crystal  space group  case  theory  remark  calculated energy band gap [eV]  experimental value
Cs₂LiCoF₆  R3̄m  -1% biaxial strain in the (0001) plane  r2SCAN meta-GGA  doubtful: the run may have ended in a false, metastable or unconverged electronic or spin state  0.00  -
Ga₂AlBSb₄  Cm  -  LAK  -  0.32  -
CdHgZnSe₃  Cm  -  HSE06@PBE  -  0.95  -
WMoS2Se2  P-6m2  -1% uniaxial strain along [1-100]  HSE06@PBE  -  1.27  WMoS2Se2 (alloy, P63/mmc): optical gap = 1.74 eV (nanostructure, UV-Vis absorbance)
CdZnW₂O₈  P2  on the lattice of MgZnW2O8  HSE06@PBE  -  4.64  -
Hf₃GeO₈  Cmmm  at 3 GPa  HSE06@PBE  -  2.89  -
Ag₂O₃ (silver sesquioxide)  Fdd2  +0.8% uniaxial strain along [001]  DFT (PBE)  -  0.36  -
In₃AlB₂P₆  Cm  -  DFT (PBE)  -  0.45  -
FeCo₃  P4/mmm  -  AM05  -  0.00  -
rock-salt strontium monotelluride  Fm3̄m  +0.8% biaxial strain in the (001) plane  GW (G₀W₀@PBE)  -  2.73  unstrained SrTe (Fm-3m): smallest direct gap = 3.6 eV (optical spectroscopy)
PbTiO₃ (lead(II) titanate)  P4/mbm  -  DFT (PBE)  -  1.64  -
V₂Sn₃S₈Se₂  P3m1  -  PBE+D3(BJ)  -  0.00  -
GeSi3C4  Cm  -1% biaxial strain in the (001) plane  DFT (PBEsol)  -  0.00  -
Mo₂S₃Se  P3m1  +3% biaxial strain in the (0001) plane  WC  -  0.24  Mo2S3Se (alloy, P63/mmc): optical gap = 1.79 eV (1 layer, photoluminescence)
SnSiO₄  Pc  +1.5% biaxial strain in the (001) plane  HSE06@PBE  -  5.01  -
brizziite (sodium metaantimonate)  -  -  DFT (PBEsol)  -  2.79  band gap = 3.6 eV (ilmenite)
6H-carborundum  -  +1% biaxial strain in the (0001) plane  HSE06@PBE  -  2.89  unstrained SiC (6H, P63mc): band gap = 3.02 eV (indirect)
Y₂Sc₃AlN₆  P3m1  +1% biaxial strain in the (0001) plane  DFT-LDA  -  0.00  -
Cd₅SSe₂Te₂  Imm2  -  DFT (PBEsol)  -  0.42  -
Ta₃PtSi₄  Pm  +2% biaxial strain in the (001) plane  r2SCAN meta-GGA  -  0.00  -
Pb₂BiNbO₆  P4/mmm  -  vdW-DF-C09  -  0.00  -
CoCl₂ (cobaltous chloride)  -  2D sheet  HSE06 hybrid DFT  -  3.89  -
scheelite-type YVO4  I41/a  -  PBEsol+U  -  2.94  YVO4 (I41/amd): optical gap = 3.78 eV (at an unstated temperature, by optical absorption, on a single crystal)
beta-tin difluoride  P2₁2₁2₁  -  HSE06@PBE  -  4.05  -
InTlSe₂  I4/mcm  +1.5% biaxial strain in the (001) plane  DFT-LDA  -  0.00  unstrained InTlSe2 (I4/mcm): band gap = 1.21 eV (single crystal, indirect)
AlPS4  I-4  -  DFT (PBEsol)  -  2.11  -
MnNiF₄  Cmmm  on the lattice of FeNiF4  DFT (PBEsol)  -  0.00  -
WMoTe₄  P6̄m2  -  rev-vdW-DF2  -  0.74  -
Y2ScInN4  P2/m  -2.4% biaxial strain in the (001) plane, other dimensions held  DFT-LDA  -  0.53  -
Ga3AlN4  P3m1  +0.8% uniaxial strain along [0001]  GW (G₀W₀@PBEsol)  -  3.53  Ga3AlN4 (alloy, P63mc): band gap = 3.95 eV (film, 106 nm, 300 K, spectroscopic ellipsometry)
WMo₃S₅Se₃  Cm  +1.5% biaxial strain in the (100) plane  HSE06@PBE  -  1.18  -
AlYO₃  P3m1  -  HSEsol  -  4.71  -